EuSnP (P4/nmm): theory against experiment

Volume: calculated: r²SCAN+rVV10 26.02 Å³/atom; r2SCAN 26.51 Å³/atom | expt.: 26.73 Å³/atom (diffraction)